First-principles data

KSbO₂ (001) in C2/c, 11.5 Å film; PBEsol; ionization potential: 4.5 eV
GaAlS3 in Cc, (010) surface, 9.6 Å film; PBEsol; ionization potential: 6.4 eV
InGaAlAs₃ (112̄0) in P3m1, 10.3 Å film; revPBE; ionization potential: 4.8 eV
Ta₂O₅ (010) in Cmmm, 13.0 Å film; HSE06@PBE; ionization potential: 6.8 eV
ordered Mg₀.₅Zn₀.₅Te (112̄0) in P3m1, 11.2 Å film; PBE; ionization potential: 5.5 eV
2H-SiC (112̄0) in P6₃mc, 4.6 Å film, hydrogen-capped; HSE06@PBE; ionization potential: 6.1 eV
orthorhombic SrCuO₂ (001), 8.0 Å film; PBE; ionization potential: 3.9 eV
Ga₂AlBAs₄ (112̄0) in P3m1, 9.6 Å film; HSE06; ionization potential: 5.4 eV
GaInO₃ (0001) in R3̄, 9.4 Å film; PBE; ionization potential: 6.5 eV
AgGaSbCl (112̄0) in R3m, 4.4 Å film; PBE; ionization potential: 5.5 eV
O3-type NaCoO₂ (112̄0), 10.1 Å film; PBE; ionization potential: 3.4 eV
Si (110), 3.8 Å film, hydrogen-capped; HSE06@PBE; ionization potential: 5.5 eV
ordered Cd₀.₅Zn₀.₅Cl₂ in C2/m, two-dimensional crystal, 1 layer; PBE+D3(BJ); ionization potential: 7.8 eV
Cu₂WS₂Se₂ in Fmm2, two-dimensional crystal, 2 layers; PBE+D3(BJ) (remark: doubtful); ionization potential: 5.6 eV
ordered CdSe₀.₅Te₀.₅ (112̄0) in P3m1, 8.9 Å film; PBE0@PBE; ionization potential: 6.4 eV
alpha-quartz GeO₂ (0001) in P3₂21, 9.5 Å film; AM05; ionization potential: 8.1 eV
GaP (110), 9.7 Å film; PBEsol; ionization potential: 5.4 eV [experimental value: ionisation energy = 6.01 eV ((110) face)]
GeSi3C in Cm, (010) surface, 3.5 Å film; r²SCAN; ionization potential: 5.3 eV
zinc-blende AlP in F-43m, (110) surface, 11.6 Å film; r2SCAN+D3(BJ); ionization potential: 6.0 eV
LiAlO₂ (001) in P4₁2₁2, 9.4 Å film; LDA; ionization potential: 6.6 eV
ordered Ga₀.₅In₀.₅Sb (112̄0) in P3m1, 4.4 Å film; LDA; ionization potential: 5.3 eV
ordered Mg₀.₅Zn₀.₅O (010) in Cm, 6.6 Å film; HSE06@PBE; ionization potential: 7.2 eV
ordered Ge₀.₅Sn₀.₅O₂ (010) in Cmmm, 6.6 Å film; PBE; ionization potential: 7.7 eV
Hg₃SeTe₂ (112̄0) in P3m1, 9.0 Å film; PBEsol; ionization potential: 5.0 eV
ordered WS₁.₅Se₀.₅ in Pmn2₁, two-dimensional crystal, 1 layer; PBE+D3(BJ) (remark: doubtful); ionization potential: 5.3 eV
TiSn3S7Se, neutral Se-on-S antisite (site 3 of 5) in a sheet, 36-atom cell; HSE03; ionization potential: 6.9 eV
TiSiC₂ (112̄0) in P3m1, 9.7 Å film; LDA; ionization potential: 4.5 eV
GeBi₂Te₄ in R3̄m, two-dimensional crystal, 2 layers; r2SCAN+rVV10; ionization potential: 5.1 eV
ordered GaTe₀.₅Se₀.₅ in P3m1, two-dimensional crystal, 4 layers; HSE06@PBE (remark: doubtful); ionization potential: 4.6 eV
rock-salt ScN in Fm-3m, (001) surface, 6.8 Å film; r2SCAN+D3(BJ); ionization potential: 3.6 eV
HfZrN2Cl2 in R3m, sheet, 3 layers; r2SCAN+rVV10 (remark: doubtful); ionization potential: 6.8 eV
anatase-type SnO₂ (110), 5.7 Å film; PBEsol; ionization potential: 7.2 eV [experimental value: SnO2 (P42/mnm): ionisation energy = 8.6 eV]